Computed values

r²SCAN gives CdAu3Sc4 in R-3m, no. 166 (3 GPa) a density of states within about 0.2 eV of the Fermi level of 0.708 states/eV per atom. LDA gives gray tin (Sn) (-1% biaxial strain parallel to (111)) a density of states within about 0.2 eV of the Fermi level of 0.083 states/eV per atom. vdW-DF2 predicts that ZnPtSc in Cmcm, no. 63 has a density of states within about 0.2 eV of the Fermi level of 0.566 states/eV per atom. r²SCAN predicts that IrFe3 in Pm-3n, no. 223 has a density of states within about 0.2 eV of the Fermi level of 0.490 states/eV per atom, a spin polarisation near the Fermi level of -26.04 % and a largest spin moment on one atom of 2.992 μB. GGA-PBEsol gives GdInAl3 in I4mm (remark: not the ground state) a density of states within about 0.2 eV of the Fermi level of 0.623 states/eV per atom, a spin polarisation near the Fermi level of -27.93 %, an elastic constant C11 of 75.33 GPa, an elastic constant C12 of 72.11 GPa, an elastic constant C13 of 55.23 GPa and an elastic constant C33 of 97.36 GPa. vdW-DF2 predicts that NiPdSi2 in Pmm2, no. 25 has a density of states within about 0.2 eV of the Fermi level of 0.336 states/eV per atom, a mean Fermi velocity of 5.911 10⁵ m/s, a Drude plasma energy (mean over directions) of 5.136 eV and a resistivity times mean free path, ρλ (mean over directions) of 13.96 10⁻¹⁶ Ω m². LDA gives CoPt8 in I4/mmm (+1.5% biaxial strain in the (001) plane, other dimensions held) a density of states within about 0.2 eV of the Fermi level of 1.536 states/eV per atom, a spin polarisation near the Fermi level of -36.22 % and a largest spin moment on one atom of 2.100 μB. GGA-PBEsol gives Pt3LaP in P4mm, no. 99 a density of states within about 0.2 eV of the Fermi level of 0.548 states/eV per atom, a shear modulus (Hill average) of 69.06 GPa, a Young's modulus (Hill average) of 183.3 GPa, an elastic constant C11 of 243.2 GPa, an elastic constant C12 of 131.2 GPa and an elastic constant C13 of 138.2 GPa. HISS+SOC gives ordered Ba1.5Ca0.5Mg in P4/mmm, no. 123 a density of states within about 0.2 eV of the Fermi level of 0.957 states/eV per atom. HSE predicts that Sn5C in P3m1 has a density of states within about 0.2 eV of the Fermi level of 0.161 states/eV per atom. HSEsol gives CoCuAg8 in Cmmm (remark: not the ground state) a density of states within about 0.2 eV of the Fermi level of 0.227 states/eV per atom, a spin polarisation near the Fermi level of 1.77 % and a largest spin moment on one atom of 2.062 μB. r2SCAN+SOC predicts that SnSc4O2Se in P-6m2, no. 187 has a density of states within about 0.2 eV of the Fermi level of 0.392 states/eV per atom. HSE predicts that Ga3CuNi2 in P-3m1, no. 164 has a density of states within about 0.2 eV of the Fermi level of 0.212 states/eV per atom, a shear modulus (Hill average) of 45.27 GPa, a Young's modulus (Hill average) of 123.4 GPa, an elastic constant C11 of 233.8 GPa, an elastic constant C12 of 120.9 GPa and an elastic constant C13 of 97.40 GPa. r²SCAN predicts that Ga3Rh2Ir in P4/mmm, no. 123 has a density of states within about 0.2 eV of the Fermi level of 0.367 states/eV per atom, a Drude plasma energy (mean over directions) of 4.711 eV, a Drude plasma energy (in the basal plane) of 4.782 eV, a Drude plasma energy (along c) of 4.564 eV, a resistivity times mean free path, ρλ (mean over directions) of 17.86 10⁻¹⁶ Ω m² and a resistivity times mean free path, ρλ (in the basal plane) of 16.99 10⁻¹⁶ Ω m². mBEEF predicts that Co2SrB2N in I4/mmm, no. 139 (5 GPa) has a density of states within about 0.2 eV of the Fermi level of 0.680 states/eV per atom. In the lab, Ni0.5Pt0.5 (alloy, Fm-3m) shows an ordered moment of 0.28 μB (for Ni, magnetic diffuse neutron scattering). HSE gives PtNi in R-3m a density of states within about 0.2 eV of the Fermi level of 0.289 states/eV per atom, a spin polarisation near the Fermi level of 1.56 % and a largest spin moment on one atom of 1.170 μB.